CuAu-I ordered InGaAs$_{2}$ [P$\bar{4}$m2]
functional: vdW-DF2
remark: doubtful
Hill-averaged shear modulus G$_{H}$: 24.11 GPa
Young's modulus E in the Hill approximation: 59.95 GPa
VRH Poisson's ratio: 0.243
Vickers hardness H$_{V}$ from an empirical formula: 3.640 GPa
longitudinal wave speed c$_{L}$ in a polycrystal: 3.879 km s⁻¹
isotropic aggregate V$_{S}$: 2.259 km s⁻¹

Ge2ZrSnO6 [R3m]
functional: MACE-MPA-0+D3(BJ) (machine-learned potential)
Hill-averaged shear modulus G$_{H}$: 39.67 GPa
Young's modulus E in the Hill approximation: 106.0 GPa
C$_{11}$: 211.7 GPa
C$_{12}$: 114.0 GPa
C$_{13}$: 65.26 GPa
C$_{33}$: 121.3 GPa

α-cesium lead iodide [Pm$\bar{3}$m]
functional: DFT (PBE)
Hill-averaged shear modulus G$_{H}$: 6.58 GPa
Young's modulus E in the Hill approximation: 17.20 GPa
C$_{11}$: 35.02 GPa
C$_{12}$: 4.71 GPa
C$_{44}$: 3.47 GPa

rock-salt lead sulfide
functional: r2SCAN meta-GGA
Hill-averaged shear modulus G$_{H}$: 32.36 GPa
Young's modulus E in the Hill approximation: 81.89 GPa
C$_{11}$: 139.3 GPa
C$_{12}$: 17.67 GPa
C$_{44}$: 20.61 GPa
expt.: shear modulus = 33 GPa (cubic, polycrystal, 293 K), Young's modulus = 68.95 GPa (polycrystal, PECS sintered, resonant ultrasound spectroscopy), C11 = 127 GPa (rock salt, 300 K), C12 = 29.8 GPa (cubic), C44 = 23 GPa (300 K)

Co$_{2}$Ni$_{2}$GeSi$_{3}$ [Pm]
functional: PET-OMat-S (machine-learned potential)
Hill-averaged shear modulus G$_{H}$: 69.73 GPa
Young's modulus E in the Hill approximation: 183.7 GPa
VRH Poisson's ratio: 0.317
longitudinal wave speed c$_{L}$ in a polycrystal: 6.285 km s⁻¹
isotropic aggregate V$_{S}$: 3.251 km s⁻¹
Debye temperature Θ$_{D}$ from the average sound velocity: 468.9 K

LaH$_{2}$F [P6/mmm]
functional: DFT (PBEsol)
Hill-averaged shear modulus G$_{H}$: 22.52 GPa
Young's modulus E in the Hill approximation: 59.98 GPa
C$_{11}$: 107.6 GPa
C$_{12}$: 31.79 GPa
C$_{13}$: 9.08 GPa

Cd$_{2}$InVAs$_{4}$ [I$\bar{4}$]
functional: PET-OMAD-S (machine-learned potential)
Hill-averaged shear modulus G$_{H}$: 12.93 GPa
Young's modulus E in the Hill approximation: 36.19 GPa
C$_{11}$: 74.40 GPa
C$_{12}$: 54.66 GPa
C$_{13}$: 52.92 GPa
C$_{33}$: 68.71 GPa

Ba$_{2}$ScSbO$_{6}$ [P4/mmm]
functional: DFT (PBEsol)
Hill-averaged shear modulus G$_{H}$: 94.30 GPa
Young's modulus E in the Hill approximation: 231.8 GPa
C$_{11}$: 286.4 GPa
C$_{12}$: 79.92 GPa
C$_{13}$: 74.57 GPa

In$_{2}$GaP$_{2}$As [Imm2]
functional: MACE-MPA-0 (machine-learned potential)
Hill-averaged shear modulus G$_{H}$: 29.40 GPa
Young's modulus E in the Hill approximation: 76.89 GPa
VRH Poisson's ratio: 0.307
Vickers hardness H$_{V}$ from an empirical formula: 4.440 GPa
longitudinal wave speed c$_{L}$ in a polycrystal: 4.739 km s⁻¹
isotropic aggregate V$_{S}$: 2.499 km s⁻¹

GeSi$_{4}$C [Imm2]
functional: PET-OMat-S (machine-learned potential)
Hill-averaged shear modulus G$_{H}$: 64.37 GPa
Young's modulus E in the Hill approximation: 159.3 GPa

Sc$_{2}$Ga$_{2}$SiO$_{8}$ [C2/m]
functional: MACE-MPA-0 (machine-learned potential)
Hill-averaged shear modulus G$_{H}$: 71.57 GPa
Young's modulus E in the Hill approximation: 184.8 GPa
VRH Poisson's ratio: 0.291
longitudinal wave speed c$_{L}$ in a polycrystal: 7.656 km s⁻¹
isotropic aggregate V$_{S}$: 4.155 km s⁻¹
Debye temperature Θ$_{D}$ from the average sound velocity: 605.0 K

NbNiCo$_{2}$ [P4/mmm]
functional: PET-OMat-S (machine-learned potential)
Hill-averaged shear modulus G$_{H}$: 109.2 GPa
Young's modulus E in the Hill approximation: 278.0 GPa
C$_{11}$: 309.1 GPa
C$_{12}$: 143.2 GPa
C$_{13}$: 157.2 GPa
C$_{33}$: 304.6 GPa

2H-tungsten diselenide
functional: rev-vdW-DF2
Hill-averaged shear modulus G$_{H}$: 37.75 GPa
Young's modulus E in the Hill approximation: 90.71 GPa
C$_{11}$: 191.6 GPa
C$_{12}$: 38.11 GPa
C$_{13}$: 11.50 GPa
expt.: WSe2 (P63/mmc): Young's modulus = 258.6 GPa (monolayer)

LuSi$_{2}$NbO$_{8}$ [I$\bar{4}$m2]
functional: MACE-MPA-0 (machine-learned potential)
Hill-averaged shear modulus G$_{H}$: 88.51 GPa
Young's modulus E in the Hill approximation: 231.2 GPa
C$_{11}$: 356.2 GPa
C$_{12}$: 63.92 GPa
C$_{13}$: 131.7 GPa
C$_{33}$: 450.2 GPa

zinc-blende nickel oxide [F$\bar{4}$3m]
functional: MACE-MPA-0 (machine-learned potential)
Hill-averaged shear modulus G$_{H}$: 38.33 GPa
Young's modulus E in the Hill approximation: 105.9 GPa
C$_{11}$: 184.9 GPa
C$_{12}$: 132.1 GPa
C$_{44}$: 49.21 GPa
expt.: NiO (Fm-3m): shear modulus = 90.77 GPa (single crystal, 298 K), Young's modulus = 231.9 GPa (single crystal, 298 K)

hexagonal-diamond germanium [P6$_{3}$/mmc]
functional: PET-OMat-S (machine-learned potential)
Hill-averaged shear modulus G$_{H}$: 40.58 GPa
Young's modulus E in the Hill approximation: 96.60 GPa
C$_{11}$: 110.1 GPa
C$_{12}$: 30.63 GPa
C$_{13}$: 13.57 GPa
C$_{33}$: 132.0 GPa
expt.: Ge (Fd-3m): shear modulus = 53.82 GPa (298 K, quasi-isotropic), Young's modulus = 131.7 GPa (298 K)

Cd3SiTe [Pmmm]
functional: MACE-MPA-0 (machine-learned potential)
remark: doubtful: it relaxed to a cell whose proportions differ from the given one's by over 8%
Hill-averaged shear modulus G$_{H}$: 10.39 GPa
Young's modulus E in the Hill approximation: 28.45 GPa

InAlN2 [P3m1]
functional: SevenNet-l3i5 (machine-learned potential)
Hill-averaged shear modulus G$_{H}$: 69.21 GPa
Young's modulus E in the Hill approximation: 179.6 GPa
C$_{11}$: 246.5 GPa
C$_{12}$: 110.2 GPa
C$_{13}$: 82.93 GPa
C$_{33}$: 284.4 GPa

YAlN$_{2}$ [R$\bar{3}$m]
functional: PET-MAD-S 1.6 (machine-learned potential)
Hill-averaged shear modulus G$_{H}$: 104.9 GPa
Young's modulus E in the Hill approximation: 265.3 GPa
C$_{11}$: 340.6 GPa
C$_{12}$: 125.6 GPa
C$_{13}$: 82.18 GPa
C$_{33}$: 427.0 GPa

Cu$_{3}$SbTe$_{4}$ [Pm$\bar{3}$m]
functional: PET-OMat-S (machine-learned potential)
Hill-averaged shear modulus G$_{H}$: 20.55 GPa
Young's modulus E in the Hill approximation: 55.80 GPa
C$_{11}$: 131.3 GPa
C$_{12}$: 32.51 GPa
C$_{44}$: 10.34 GPa

Ga6AlSb7 [Cm]
functional: PET-OMat-S (machine-learned potential)
Hill-averaged shear modulus G$_{H}$: 29.89 GPa
Young's modulus E in the Hill approximation: 73.80 GPa

InAlSb$_{2}$ [R3m]
functional: DFT-LDA
Hill-averaged shear modulus G$_{H}$: 26.64 GPa
Young's modulus E in the Hill approximation: 68.28 GPa
relative total energy (P3m1 phase taken as zero): -4.86 meV/atom
VRH Poisson's ratio: 0.282
Vickers hardness H$_{V}$ from an empirical formula: 4.022 GPa

MgHg7O8 [P3m1]
functional: SevenNet-0 (machine-learned potential)
Hill-averaged shear modulus G$_{H}$: 11.86 GPa
Young's modulus E in the Hill approximation: 33.95 GPa
C$_{11}$: 91.98 GPa
C$_{12}$: 68.31 GPa
C$_{13}$: 77.14 GPa
C$_{33}$: 137.1 GPa

MoCo$_{3}$Ge$_{4}$ [R3]
functional: MACE-MPA-0 (machine-learned potential)
Hill-averaged shear modulus G$_{H}$: 77.56 GPa
Young's modulus E in the Hill approximation: 199.2 GPa
C$_{11}$: 242.8 GPa
C$_{12}$: 95.19 GPa
C$_{13}$: 104.4 GPa
C$_{33}$: 299.8 GPa